compound & space group & case & experiment & functional & average volume per atom [Å³/atom] \\
\hline
rock-salt NbN & - & - & volume 10.52 Å³/atom (diffraction) & r²SCAN & 11.0 \\
Mo2SSe2Te & #8 & - & - & PBE+D3(BJ) & 20.1 \\
NaCl-type SrTe & - & - & - & rSCAN & 37.6 \\
NbTa3C2N2 & #156 & uniaxial strain ε = +1% along [0001] & - & PET-OMat-S (machine-learned potential) & 13.8 \\
V4CaCs2O12 & #123 & - & - & PBE+U & 18.3 \\
La2O2Te & #139 & +2% biaxial strain parallel to (001) & unstrained La2O2Te (I4/mmm): volume 22.13 Å³/atom (diffraction) & PET-OMat-S (machine-learned potential) & 23.3 \\
HgCsSbSe3 & #36 & -2% biaxial strain parallel to (100) & - & PET-OMat-S (machine-learned potential) & 33.1 \\
Al2Te3 & #146 & - & - & PET-OMat-S (machine-learned potential) & 33.0 \\
Nb3AsP2 & Cc & - & - & r²SCAN & 16.5 \\
CuO & #131 & +1% biaxial strain parallel to (001) & unstrained CuO (C2/c): volume 10.13 Å³/atom (diffraction) & PET-OMat-S (machine-learned potential) & 11.2 \\
SbNi3O6 & #146 & - & - & PBE+U & 10.6 \\
ZrSi2Ge3 & #119 & - & - & MACE-MPA-0 (machine-learned potential) & 23.7 \\
TiZr3O8 & #221 & - & - & MACE-MPA-0 (machine-learned potential) & 11.0 \\
Pb5SSe2Te2 & R3m & +2.4% biaxial strain in the (0001) plane & - & PET-OMat-S (machine-learned potential) & 32.1 \\
K2MoCl6 & Fm-3m & - & volume 26.55 Å³/atom (diffraction) & LDA & 23.2 \\
Pd4GeSi & C2/m & -3.6% biaxial strain in the (001) plane & - & GGA-PBEsol & 15.3 \\
InSbS4 & #65 & - & - & GGA-PBEsol & 23.4 \\
W & Fm-3m & - & W (Im-3m): volume 15.85 Å³/atom (298 K, diffraction) & MACE-MPA-0 (machine-learned potential) & 16.8 \\
SnPb2Se3 & #164 & at p = 2 GPa & - & GGA-PBE & 28.2 \\
Mg5Hg & P2/m & - & - & GGA-PBE & 21.8 \\
TiZr2HfO8 & #111 & -0.75% biaxial strain parallel to (001) & - & GGA-PBE & 10.9 \\
HgSrPBr & #25 & uniaxial strain ε = +1% along [001] & - & PET-OMAD-S+D3(BJ) (machine-learned potential) & 27.0 \\
SiO2 & #5 & - & SiO2 (P3221): volume 12.56 Å³/atom (diffraction) & r²SCAN & 14.3 \\
SnPbLi2S5 & #156 & - & - & vdW-DF-cx & 20.4 \\